Computed values

[HSE06@PBE] ordered AlSe0.75S0.25 (P3m1), ε_biax = +0.8% in the (0001) plane: calculated E_gap = 1.89 eV
[PBE] Pt2IrNiSi4 (Pm), +1.5% uniaxial deformation along [001]: calculated E_gap = 0.00 eV
[SCAN] La2ScAlO6 (R-3), ε_biax = +1.6% in the (0001) plane: calculated E_gap = 4.76 eV
[BLYP] HfGeTi2O8 (P422): calculated E_gap = 0.47 eV
[LDA] Sr6PbSnO2 (P4/mmm), +2% uniaxial strain along [100]: calculated E_gap = 0.00 eV
[HSE06@PBE] ordered Mg0.5Zn0.5O (Cm), -1.2% uniaxial deformation along [010]: calculated E_gap = 3.60 eV; vs measured: Mg0.5Zn0.5O (alloy): band gap = 4.5 eV (film, metastable solid solution)
[PBE0] TiSiN2O (Cc): calculated E_gap = 4.54 eV
[GLLB-SC] Sb2SeTe2, ultrathin sheet, biaxially strained in plane by +2%: calculated E_gap = 1.23 eV
[PBE] ordered Ta0.25Nb0.75N (P-6m2), +0.8% uniaxial deformation along [11-20]: calculated E_gap = 0.00 eV
[PBE] NbTi5O12 (C2/m): calculated E_gap = 0.00 eV
[PBE] PbSi2Ge3 (Cm), ε_biax = +1.5% in the (100) plane: calculated E_gap = 0.00 eV
[LDA] reidite (ZrSiO4): calculated E_gap = 4.09 eV; vs measured: ZrSiO4 (I41/amd): band gap = 7.1 eV (estimate from synchrotron-excited luminescence spectra)